Calculations on AsAuBaCa (space group F-43m, no. 216) with TM yield a formation energy from the elements of -0.87 eV per atom.
With DFT (r2SCAN), we obtain for As2ClLuO4 (space group P4/mmm, no. 123) a me* of 0.28 m_0.
Calculations on Au2Cs3I (space group Immm, no. 71) (-3% strain along [001], no Poisson relaxation) with r²SCAN+SOC yield an E(ε) − E(0) of 2.336 meV/atom and a uniaxial stress (tension positive) of -0.493 GPa.
Calculations on B20 nickel monosilicide (+2.4% strain along [111], no Poisson relaxation) with DFT-PBEsol (remark: without LO-TO splitting) yield an ω_max(Γ) of 369 cm-1. Measurements on NiSi (Pnma) find a highest zone-centre phonon of 398 cm⁻¹ (film, Raman scattering at room temperature).
Calculations on Ca3MgO (space group Pm-3m, no. 221) (lattice fixed to that of Ba3MgO) with MN15-L yield an electronic density of states near the Fermi level (within about 0.2 eV) of 0.524 states/eV per atom.
With evGW@r²SCAN, we obtain for BaNa4P2 (space group R-3m, no. 166) (lattice fixed to that of Na4BaAs2) a calculated Eg of 1.48 eV.
With hybrid DFT (HSE06), we obtain for AlAsIn4P4 (space group I-4m2, no. 119) a me* of 0.10 m_0.
With DFT (r2SCAN), we obtain for I5Rb2STa (space group I4mm, no. 107) (lattice fixed to that of Rb2TaSBr5) a lowest optical-branch frequency at the BZ center (negative for an imaginary mode) of -32.32 cm-1.
With HSEsol, we obtain for CuMoNbTi (space group F-43m, no. 216) a volume per atom of 15.1 Å3/atom.
With DFT-PBEsol, we obtain for Ca3MgPSbI2 (space group Pm) a Debye temperature from elastic constants of 231.4 K and a hole effective mass (harmonic mean over directions) of 0.468 m_0.
With WC, we obtain for Rb2AuH5 (space group I4mm) (+3.6% biaxial strain in the (001) plane) a calculated Eg of 1.86 eV.
Calculations on AlB2GaP4 (space group Amm2, no. 38) (under biaxial strain of -2% in the (001) plane) with PET-MAD-S 1.6 (machine-learned potential) yield a lowest optical-branch frequency at the BZ center (negative for an imaginary mode) of 117.6 cm-1.
With r²SCAN+rVV10, we obtain for ReRh2 (space group Cmcm, no. 63) an electronic density of states near the Fermi level (within about 0.2 eV) of 0.595 states/eV per atom.
With DFT (r2SCAN), we obtain for Po2SSeZn4 (space group I-4, no. 82) (+2% uniaxial strain parallel to [110]) (remark: without LO-TO splitting) an ω_max(Γ) of 275 cm-1.
With DFT (LDA), we obtain for Ta3Tl (space group P4/mmm, no. 123) (P = 4.5 GPa) an electronic density of states near the Fermi level (within about 0.2 eV) of 0.519 states/eV per atom and an average Fermi velocity of 3.665 10⁵ m/s.
Calculations on AsO8PTl6 (space group P3, no. 143) with hybrid DFT (HSE06) (remark: doubtful: it includes the strain energy of another functional's geometry) yield a Tl3PO4–Tl3AsO4 mixing energy (P63 endmembers as reference) of 0.167 meV/atom.